Relaxed structures from a DFT study of Rh on Pb's site in PbTiO3 (P4mm)

They can include metastable forms and reference structures, such as a clean host or a free molecule. Learned potentials proposed many of the starting structures, and made any amorphous part.

A periodic cell (O36Pb11RhTi12, net moment 1 μB), relaxed in DD-RSH-CAM with forces of up to 0.12 eV/Å left:
60
Lattice="7.6846 -3.8423 4.4826 3.8423 7.6846 -4.4826 -3.8423 7.6846 4.4826" pbc="T T T"
Rh 3.841 7.683 -2.766
O 3.839 5.668 -2.737
Ti 5.832 5.712 -2.381
O 1.838 5.698 -0.659
O 5.858 5.708 -0.678
O 1.85 9.678 -0.659
O 1.965 1.965 -0.613
Pb -0.032 3.823 0.082
Pb 3.862 3.848 0.054
Pb 7.739 3.849 0.073
Pb -0.038 7.689 0.111
Pb 7.682 7.717 0.085
Pb 3.869 11.519 0.087
Pb -0.026 11.551 0.095
Pb 3.861 7.709 0.205
O 5.745 -0.01 1.646
O 3.865 1.943 1.601
O 7.67 1.892 1.628
O 5.778 3.847 1.622
O 1.948 3.862 1.61
O 3.847 5.792 1.58
O 7.675 5.793 1.635
O 1.931 7.687 1.59
O 5.749 7.696 1.603
O 3.848 9.579 1.61
O 1.949 11.51 1.642
O 2.018 -0.001 1.723
O -0.003 2.014 1.731
O 9.512 3.844 1.741
O -0.01 5.764 1.651
O -0.009 9.606 1.661
Ti 5.764 1.92 2.084
Ti 9.542 1.86 2.123
Ti 1.986 1.982 2.08
Ti 5.769 5.746 2.072
Ti 1.9 5.754 2.062
Ti 9.549 5.83 2.122
Ti 1.902 9.612 2.082
Ti 5.789 9.629 2.149
O 5.763 1.928 3.791
O 2.009 1.997 3.781
O 1.933 5.765 3.767
O 5.758 5.77 3.777
O 5.716 9.544 3.842
O 1.935 9.588 3.787
O 5.712 -1.873 3.86
O -1.87 5.722 3.868
Pb 3.841 3.842 4.64
Pb -0.009 7.658 4.566
Pb 3.831 7.652 4.587
O 5.74 0.028 6.141
O 0.025 5.738 6.114
O 5.738 7.66 6.14
O 3.841 1.921 6.171
O 1.908 3.84 6.164
O 5.773 3.845 6.169
O 3.837 5.759 6.174
Ti 1.94 5.761 6.647
Ti 5.753 1.939 6.656
Ti 5.75 5.747 6.659

A periodic cell (O36Pb11RhTi12, charge -1), relaxed in DD-RSH-CAM:
60
Lattice="7.6846 -3.8423 4.4826 3.8423 7.6846 -4.4826 -3.8423 7.6846 4.4826" pbc="T T T"
O 3.842 5.655 -2.79
Rh 3.841 7.681 -2.843
Ti 5.783 5.751 -2.396
O 1.893 5.747 -0.689
O 5.808 5.765 -0.688
O 1.904 9.626 -0.68
O 1.995 1.993 -0.635
Pb -0.018 3.833 0.082
Pb 3.847 3.846 0.084
Pb 7.717 3.864 0.078
Pb -0.023 7.685 0.137
Pb 3.857 7.703 0.1
Pb 7.684 7.703 0.119
Pb -0.005 11.539 0.097
Pb 3.857 11.525 0.125
O 5.737 -0.008 1.641
O 7.671 1.887 1.626
O 3.858 1.957 1.609
O 1.937 3.859 1.605
O 5.792 3.851 1.627
O -0.006 5.746 1.636
O 7.677 5.785 1.633
O -0.003 9.619 1.647
O 1.939 11.512 1.646
O 2.029 0.001 1.671
O -0.004 2.025 1.677
O 9.497 3.845 1.685
O 3.849 5.754 1.652
O 1.894 7.684 1.658
O 5.782 7.695 1.672
O 3.848 9.61 1.682
Ti 1.941 1.944 2.064
Ti 5.763 1.929 2.078
Ti 9.585 1.905 2.086
Ti 1.923 5.76 2.091
Ti 5.761 5.765 2.102
Ti 9.587 5.783 2.095
Ti 1.926 9.604 2.111
Ti 5.767 9.605 2.18
O 5.688 -1.851 3.849
O 5.76 1.934 3.786
O 1.956 1.954 3.769
O 1.912 5.735 3.797
O 5.772 5.753 3.809
O 1.916 9.606 3.818
O -1.843 5.696 3.854
O 5.712 9.539 3.874
Pb -0.009 7.664 4.566
Pb 3.841 7.667 4.604
Pb 3.83 3.832 4.666
O 5.736 0.018 6.128
O 0.014 5.732 6.115
O 5.735 7.666 6.122
O 3.844 1.931 6.179
O 1.919 3.837 6.175
O 5.783 3.843 6.169
O 3.837 5.762 6.175
Ti 5.761 1.923 6.643
Ti 1.924 5.761 6.638
Ti 5.762 5.762 6.638

A periodic cell (O36Pb11RhTi12, charge +1, net moment 2 μB), relaxed in DD-RSH-CAM with forces of up to 0.11 eV/Å left:
60
Lattice="7.6846 -3.8423 4.4826 3.8423 7.6846 -4.4826 -3.8423 7.6846 4.4826" pbc="T T T"
Rh 3.838 7.683 -3.324
O 3.839 5.8 -2.845
Ti 5.854 5.686 -2.408
O 1.877 5.733 -0.691
O 5.815 5.737 -0.703
O 1.88 9.647 -0.692
O 1.981 1.964 -0.585
Pb 7.683 3.849 0.062
Pb -0.041 3.887 0.069
Pb 3.862 3.877 0.066
Pb -0.031 7.686 0.144
Pb 7.652 7.738 0.104
Pb -0.018 11.487 0.086
Pb 3.899 11.497 0.113
Pb 3.857 7.712 0.174
O 1.882 -0.002 1.618
O -0.007 1.884 1.624
O 3.852 1.916 1.633
O 5.762 3.847 1.627
O 9.64 3.846 1.627
O 1.912 3.86 1.633
O 3.839 5.77 1.637
O 5.764 -0.004 1.658
O 7.678 1.925 1.651
O -0.006 5.764 1.662
O 7.673 5.757 1.652
O 1.922 7.688 1.658
O 5.76 7.69 1.66
O -0.001 9.602 1.675
O 3.844 9.6 1.67
O 1.913 11.514 1.669
Ti 9.525 1.839 2.091
Ti 5.76 1.925 2.096
Ti 2.002 2.009 2.053
Ti 1.909 5.771 2.105
Ti 5.744 5.752 2.112
Ti 9.522 5.851 2.089
Ti 1.917 9.593 2.129
Ti 5.779 9.615 2.201
O 5.769 1.923 3.804
O 1.961 1.96 3.756
O 1.92 5.769 3.813
O 5.764 5.762 3.818
O 1.926 9.594 3.838
O 5.714 -1.861 3.885
O -1.858 5.715 3.896
O 5.722 9.548 3.894
Pb 0.042 7.66 4.548
Pb 3.828 7.629 4.595
Pb 3.848 3.838 4.689
O 0.018 5.769 6.144
O 5.768 0.018 6.154
O 3.843 1.912 6.199
O 1.911 3.842 6.196
O 5.774 3.841 6.205
O 3.849 5.77 6.204
O 5.772 7.668 6.165
Ti 5.758 1.942 6.684
Ti 5.764 5.739 6.687
Ti 1.951 5.763 6.673

A periodic cell (O36Pb11RhTi12, charge +2, net moment 3 μB), relaxed in DD-RSH-CAM:
60
Lattice="7.6846 -3.8423 4.4826 3.8423 7.6846 -4.4826 -3.8423 7.6846 4.4826" pbc="T T T"
Rh 3.838 7.685 -3.161
O 3.838 5.837 -2.872
Ti 5.906 5.637 -2.452
O 1.858 5.721 -0.718
O 5.828 5.714 -0.744
O 1.859 9.665 -0.722
O 2.007 1.979 -0.553
Pb 3.872 3.903 0.027
Pb 7.632 3.853 0.031
Pb -0.045 7.687 0.141
Pb 7.627 7.775 0.086
Pb -0.026 11.419 0.056
Pb 3.94 11.471 0.093
Pb 3.864 7.721 0.211
O 1.844 -0.005 1.587
O -0.009 1.847 1.597
O 3.861 1.906 1.632
O 7.672 1.932 1.648
O 5.756 3.848 1.611
O 9.674 3.848 1.597
O 1.903 3.874 1.634
O 3.832 5.77 1.635
O 7.659 5.753 1.646
O 5.773 -0.003 1.658
O -0.008 5.772 1.665
O 1.92 7.69 1.66
O 5.757 7.688 1.666
O 0.001 9.598 1.677
O 3.844 9.601 1.677
O 1.91 11.5 1.664
Ti 2.049 2.061 2.015
Ti 9.482 1.791 2.062
Ti 5.761 1.926 2.088
Ti 1.904 5.781 2.104
Ti 5.73 5.751 2.112
Ti 9.471 5.9 2.058
Ti 1.917 9.583 2.13
Ti -1.916 9.571 2.239
Ti 5.78 9.614 2.235
O 1.964 1.963 3.72
O 5.782 1.915 3.798
O 1.914 5.787 3.815
O 5.768 5.765 3.819
O 1.925 9.592 3.844
O 5.698 -1.834 3.909
O -1.833 5.696 3.928
O 5.703 9.525 3.924
Pb 7.62 0.113 4.521
Pb 0.107 7.648 4.52
Pb 3.82 7.592 4.576
Pb 3.852 3.838 4.725
O 0.035 5.774 6.144
O 5.772 0.033 6.157
O 3.843 1.91 6.229
O 1.911 3.841 6.226
O 5.775 3.839 6.24
O 3.857 5.771 6.237
O 5.781 7.656 6.175
Ti 5.758 1.949 6.72
Ti 1.965 5.764 6.701

A periodic cell (O36Pb11RhTi12, charge +3), relaxed in HSE06:
60
Lattice="7.6846 -3.8423 4.4826 3.8423 7.6846 -4.4826 -3.8423 7.6846 4.4826" pbc="T T T"
Rh 3.845 7.692 -3.561
O 3.821 6.014 -2.741
Ti 5.88 5.705 -2.398
O 5.829 5.786 -0.678
O 1.908 1.924 -0.553
O 1.7 5.87 -0.647
O 1.71 9.509 -0.631
Pb 7.717 3.851 -0.049
Pb 3.884 3.858 0.056
Pb 3.851 7.701 0.145
Pb 7.633 7.714 0.083
Pb -0.028 7.67 0.337
O 1.863 0.005 1.546
O 9.659 3.849 1.501
O 7.687 1.961 1.569
O 5.739 3.843 1.566
O 7.673 5.729 1.599
O 5.807 0.018 1.658
O 3.859 1.907 1.662
O 1.826 3.825 1.694
O 3.817 5.748 1.653
O -0.021 5.796 1.68
O 1.884 7.682 1.666
O 5.767 7.669 1.657
O -0.023 9.566 1.661
O 3.826 9.618 1.673
O 1.827 11.547 1.697
O -0.019 1.677 1.756
Ti 5.798 1.947 2.079
Ti 9.472 1.882 2.113
Ti 2.034 1.993 2.101
Ti 1.933 5.741 2.132
Ti 5.761 5.725 2.088
Ti 9.465 5.807 2.128
Ti 1.936 9.621 2.121
Ti 5.8 9.614 2.164
O 1.994 1.908 3.82
O 5.918 2.004 3.807
O 5.87 5.69 3.813
O 1.912 9.604 3.842
O 5.802 -1.898 3.868
O -1.942 5.762 3.947
O 1.932 5.767 3.851
O 5.784 9.587 3.866
Pb 7.617 0.099 4.531
Pb 7.638 7.582 4.524
Pb 0.05 7.68 4.521
Pb 0.097 3.837 4.588
Pb 3.884 3.831 4.63
Pb 3.818 7.642 4.555
O 1.929 3.844 6.147
O 3.872 1.886 6.174
O 5.783 3.836 6.195
O 0.028 5.779 6.158
O 3.884 5.788 6.158
O 5.836 7.723 6.239
O 5.839 -0.036 6.254
Ti 1.986 5.772 6.647
Ti 5.722 1.915 6.726
Ti 5.731 5.764 6.709

A periodic cell (O36Pb11RhTi12, charge +2, net moment 3 μB), relaxed in HSE06:
60
Lattice="7.6846 -3.8423 4.4826 3.8423 7.6846 -4.4826 -3.8423 7.6846 4.4826" pbc="T T T"
Rh 3.836 7.684 -3.165
O 3.839 5.826 -2.875
Ti 5.908 5.64 -2.448
O 1.862 5.726 -0.7
O 5.824 5.721 -0.726
O 1.863 9.659 -0.704
O 2.005 1.978 -0.543
Pb 3.872 3.9 0.013
Pb 7.636 3.853 0.016
Pb -0.025 11.426 0.041
Pb -0.044 7.687 0.123
Pb 7.629 7.771 0.073
Pb 3.937 11.473 0.079
Pb 3.864 7.719 0.193
O 1.855 -0.004 1.583
O -0.009 1.858 1.595
O 3.859 1.903 1.635
O 7.673 1.935 1.649
O 5.755 3.845 1.611
O 9.662 3.848 1.591
O 1.899 3.871 1.636
O 7.658 5.748 1.649
O 3.828 5.765 1.633
O 5.775 -0.001 1.658
O -0.009 5.769 1.666
O 1.917 7.688 1.658
O 5.759 7.685 1.665
O 0.002 9.599 1.675
O 3.843 9.605 1.673
O 1.908 11.503 1.664
Ti 2.047 2.059 2.023
Ti 9.484 1.791 2.067
Ti 5.76 1.926 2.093
Ti 5.725 5.749 2.113
Ti 1.901 5.781 2.108
Ti 9.471 5.898 2.063
Ti 1.917 9.582 2.13
Ti -1.915 9.569 2.239
Ti 5.781 9.615 2.231
O 1.962 1.96 3.741
O 5.78 1.916 3.816
O 1.916 5.786 3.831
O 5.765 5.764 3.833
O 5.701 -1.836 3.92
O -1.837 5.699 3.94
O 5.705 9.528 3.931
O 1.926 9.592 3.856
Pb 7.621 0.106 4.509
Pb 0.103 7.65 4.508
Pb 3.822 7.596 4.561
Pb 3.852 3.838 4.703
O 0.037 5.778 6.146
O 5.773 0.031 6.159
O 3.844 1.908 6.223
O 1.911 3.843 6.22
O 5.776 3.839 6.235
O 3.861 5.774 6.232
O 5.784 7.657 6.175
Ti 5.757 1.952 6.721
Ti 1.97 5.765 6.701
